Computed values

TM gives Mo2RuNi (space group Pmmm) a cell volume per atom of 13.8 Å3/atom. optB88-vdW gives CaHN (space group #107) a cell volume per atom of 11.8 Å3/atom. optB88-vdW predicts that CdCo2P2 (space group #139) ((100) in-plane biaxial strain of +0.75%) has a cell volume per atom of 13.8 Å3/atom. HISS gives Ba2Cd2Au4ZnHg (space group #21) a cell volume per atom of 25.6 Å3/atom. vdW-DF3-opt1 gives Sc2PbHfO6 (space group #146) a cell volume per atom of 12.9 Å3/atom. MACE-MPA-0 (machine-learned potential) predicts that Ba2PdO4 (space group Cmmm) has a cell volume per atom of 20.2 Å3/atom. MACE-MPA-0+D3(BJ) (machine-learned potential) gives K2Li2SnTe4 (space group #42) ((001) in-plane biaxial strain of +1.2%) a cell volume per atom of 31.4 Å3/atom. hybrid DFT (HSE06) gives Mg2HgSTe2 (space group #44) a cell volume per atom of 30.5 Å3/atom. In experiments on La2O3 (Ia-3), the volume is 18.62 Å³/atom (diffraction). DFT (r2SCAN) predicts that A-type La2O3 has a cell volume per atom of 16.4 Å3/atom. WC predicts that GaBr2I (space group #194) ((11-20) in-plane biaxial strain of -1.5%) has a cell volume per atom of 39.7 Å3/atom. DFT (PBEsol) gives Ba2Cd3Ag (space group #166) a cell volume per atom of 27.8 Å3/atom. Measurements on AlN (P63mc) find a volume of 10.43 Å³/atom (diffraction). SCAN+rVV10 gives zinc-blende AlN a cell volume per atom of 10.4 Å3/atom. optB88-vdW predicts that TaIn3 (space group I4/mmm) has a cell volume per atom of 21.5 Å3/atom. DFT (r2SCAN) gives Al3B2As5 (space group #160) ((10-10) in-plane biaxial strain of +2.4%) a cell volume per atom of 19.9 Å3/atom. hybrid DFT (HSE06) predicts that LuTaS4 (space group #15) (uniaxial strain ε = +0.5% along [001]) has a cell volume per atom of 21.1 Å3/atom. PET-OMat-S (machine-learned potential) predicts that TiNb2Ga (space group #123) has a cell volume per atom of 17.1 Å3/atom.